tetragonal NbMoO5 (P4/nmm)
functional: AM05
volume: 14.0 Å³ per atom

Y2BiS2 (I4/mmm)
functional: HSE06
volume: 28.4 Å³ per atom

orthorhombic La2Co4MgZn (Amm2)
functional: HSE06
remark: doubtful
volume: 21.8 Å³ per atom

monoclinic MgBeZn4S6 (Cm)
functional: r2SCAN
volume: 19.1 Å³ per atom

cubic Sr2NiReO6 (Fm-3m)
functional: r2SCAN
volume: 12.2 Å³ per atom
measured: Sr2NiReO6 (I4/m): volume 12.17 Å³/atom (diffraction)

monoclinic silica (SiO2) (C2/m)
functional: PBEsol
volume: 19.1 Å³ per atom
measured: volume 20.42 Å³/atom (diffraction)

hexagonal Na3LiB4C4 (P-6m2)
functional: PBEsol
volume: 9.1 Å³ per atom

tetragonal AuAl8 (I4/mmm), biaxial ε_∥ = +0.75%, (100) plane
functional: MACE-MPA-0 (machine-learned potential)
volume: 16.5 Å³ per atom

monoclinic K2Al2S3Te (C2)
functional: PET-OMat-S (machine-learned potential)
volume: 29.0 Å³ per atom

monoclinic Zr4CoNiGe2Si2 (Cm)
functional: PBEsol
volume: 16.0 Å³ per atom

P2Te2S (R-3m)
functional: r²SCAN+D3(BJ)
volume: 23.1 Å³ per atom

tetragonal FeRuPt4Ni4 (P4mm)
functional: HSE06
remark: doubtful
volume: 13.3 Å³ per atom

brannerite-type ZnV2O6 (C2/m), -1% uniaxial strain along [001]
functional: r2SCAN
volume: 10.9 Å³ per atom
measured: unstrained ZnV2O6 (C2): volume 11.07 Å³/atom (diffraction)

rhombohedral sodium trichloride (NaCl3) (R-3m), -1% strain applied along the [1-100] axis
functional: PET-OMat-S (machine-learned potential)
volume: 30.6 Å³ per atom

rhombohedral YZrTiNi9 (R3m), biaxial ε_∥ = -1%, (0001) plane
functional: PBEsol
volume: 12.7 Å³ per atom

tetragonal V2RhPd (P4/mmm)
functional: PBEsol
volume: 13.4 Å³ per atom

rhombohedral tellurium (Te) (R-3), pressure: 1.5 GPa
functional: r²SCAN+D3(BJ)
volume: 32.5 Å³ per atom
measured: Te (P3221) at ambient pressure: volume 33.77 Å³/atom (diffraction)

rhombohedral niobium gallium carbide (Nb2GaC) (R-3m)
functional: HSE12s
volume: 14.4 Å³ per atom

tetragonal KMg4Bi3 (P4/mmm)
functional: PBEsol
volume: 31.2 Å³ per atom

Sc2RuPt (Fm-3m)
functional: r2SCAN
volume: 16.9 Å³ per atom

tetragonal Sc2Pd3Ag (P4mm), biaxial ε_∥ = +2%, (001) plane
functional: MACE-MPA-0 (machine-learned potential)
volume: 18.1 Å³ per atom

rhombohedral MgPb3SnTe5 (R-3m), ordered, space group R3m, 14% unlike pairs
functional: r2SCAN
volume: 32.7 Å³ per atom

trigonal TiSn3S6Te2 (P3m1)
functional: r²SCAN+D3(BJ)
volume: 24.2 Å³ per atom

monoclinic Na2CaHfTe4 (P2/m), biaxial ε_∥ = -1%, (010) plane
functional: r2SCAN
volume: 30.1 Å³ per atom